Calculated properties

| Crystal | Symmetry | Case | Functional | Remark | Result | observed |
|---|---|---|---|---|---|---|
| BaLaGa$_2$Ge$_2$ | P$\bar{3}$m1, No. 164 | - | r²SCAN | - | bulk resistivity at room temperature 94.4 micro-ohm cm | - |
| Au$_2$AgZn | P4/mmm, No. 123 | - | HSE06 | doubtful | average v$_F$ 11.29 10⁵ m/s | - |
| MgRh$_5$ | P$\bar{6}$2m, No. 189 | - | r²SCAN | - | lowest zone-center optical phonon frequency (negative if imaginary) 129.7 cm-1 | - |
| Cu$_3$Sn | P6$_3$/mmc, No. 194 | biaxially strained by -2% in the (0001) plane | r²SCAN+SOC | - | cell volume per atom 13.8 A^3/atom | unstrained Cu3Sn (Cmcm): volume = 14.29 Å³/atom (293 K, diffraction) |
| Cs$_2$PdC$_2$ | P$\bar{3}$m1, No. 164 | - | evGW@r²SCAN | - | theoretical band gap 2.90 eV | - |
| TiSnTe$_4$ | P3m1, No. 156 | biaxially strained by -0.75% in the (0001) plane | r²SCAN+rVV10 | - | DOS near E$_F$ (about ±0.2 eV) 0.415 states/eV per atom; strain-induced change in total energy 0.824 meV per atom; average in-plane stress (tensile positive) -0.551 GPa | - |
| CuAgIn$_4$ | P4/mmm, No. 123 | - | WC | - | enthalpy of formation -0.04 eV atom⁻¹ | - |
| Pt$_3$Ni$_3$Ge$_2$Si | P$\bar{6}$2m, No. 189 | - | PBEsol+DMFT | - | largest persistent d-electron local moment in the paramagnet 0.020 μB; largest instantaneous d-shell magnetic moment 0.961 μB; m*/m$_{band}$ 1.110 | - |
| CaFeOTe | P2$_1$/m, No. 11 | same cell size and shape as CaFeOSe | PBEsol | - | total magnetic moment per atom 0.00 μB/atom | - |
| Mg$_2$Mn$_5$Se$_2$Te$_5$ | R3m, No. 160 | - | r²SCAN | not the ground state | total magnetic moment per atom 1.79 μB/atom | - |
| Sb$_4$O$_2$S$_2$TeSe | Cm, No. 8 | - | r²SCAN+D3(BJ)-ATM | - | theoretical band gap 0.96 eV | - |
| CsRbHCl | R3m | +1.6% biaxial strain in the (0001) plane | LDA | - | lowest zone-center optical phonon frequency (negative if imaginary) 58.47 cm-1 | - |